How well do first-principles methods describe Ag4HgGe2S7 (Cc)?

Volume
- calculated, MACE-MPA-0+D3(BJ) (machine-learned potential): 22.16 Å³/atom
- calculated, r2SCAN: 22.68 Å³/atom
- calculated, r2SCAN+rVV10: 22.19 Å³/atom
- calculated, HSE06: 23.06 Å³/atom
- calculated, r2SCANh: 22.68 Å³/atom
- calculated, PBEsol: 21.9 Å³/atom
- measured: 22.32 Å³/atom (diffraction)

Density
- calculated, r2SCANh: 5.24 g/cm³
- calculated, r2SCAN+rVV10: 5.36 g/cm³
- calculated, r2SCAN: 5.24 g/cm³
- calculated, HSE06: 5.15 g/cm³
- measured: 5.321 g/cm³ (monoclinic, calculated from X-ray cell)